| Compound | Space group | System | Theory | Result | measured |
|---|---|---|---|---|---|
| alpha-SnSe | Pnma | - | r2SCAN+rVV10 | volume per atom 27 Å^3/atom | SnSe (Fm-3m): volume = 27.27 Å³/atom (diffraction) |
| Sr2Mn5Sb4F2 | P-4m2 | - | r²SCAN | E(trial's own order) − E(lowest order found, collinear or not) 4.3 meV per magnetic atom; stabilisation energy of non-collinear magnetic order at fixed crystal structure 4.0 meV per magnetic atom; relative spin angle θ for the closest neighbors that are not collinear 167 deg; noncollinear (NCL) energy gain ΔE vs. the lowest collinear (CL) state 4.3 meV per magnetic atom; stabilisation energy of non-coplanar magnetic order with respect to the lowest-energy planar or collinear order 0.0 meV per magnetic atom; E_FM − E_min (minimum over collinear and non-collinear orders) 308 meV per magnetic atom | - |
| CsCl-type NiBe | - | - | r2SCAN+rVV10 | crystal density 6.53 g/cc; atomization energy per atom 4.86 eV atom⁻¹; DOS at E_F 0.53 per eV per atom | density = 6.252 g/cm³ (X-ray density) |
| BiBr2Cl | Imma | - | GGA-PBE | volume per atom 51 Å^3/atom | - |
| CaAlGeH | P4/nmm | - | HSE | calculated bandgap energy 0.1 eV | - |
| NaLuTiO4 | P4/nmm | - | HSE | volume per atom 12 Å^3/atom | - |
| Cs2LuIO6 | Fm-3m | - | r2SCAN+rVV10 | magnetic moment per atom 0.0 μB per atom | - |
| Ag2IBr | Pna21 | - | r2SCAN+rVV10 | calculated bandgap energy 1.6 eV | - |
| CrBe3 | P6_3/mmc | - | r²SCAN | elastic shear modulus 115 GPa; Young's modulus (Y) 264 GPa | - |
| Ag3CoCl8 | R-3 | - | PET-OMat | thermal pressure coefficient at 300 K from a machine-learning potential 0.13 MPa/K | - |
| KCuTe | P6_3/mmc | - | GGA-PBE | magnetic moment per atom 0.0 μB per atom | - |
| LiMnNb2O6 | R3 | - | r²SCAN | ΔH_f -2.6 eV atom⁻¹ | - |
| LaAlH6 | R-3m | - | r2SCAN+rVV10 | magnetic moment per atom 0.0 μB per atom | - |
| LiAsN2 | Pna2_1 | - | HSE | calculated smallest direct gap 5.16 eV | - |
| RuSi4P4 | C2 | - | HSE | calculated bandgap energy 1.6 eV | RuSi4P4 (P1): band gap = 1.9 eV (powder, diffuse reflectance) |
| Cu3Co4O12 | Im-3 | NM calculation | GGA-PBE | elastic shear modulus 97 GPa; Young's modulus (Y) 251 GPa | - |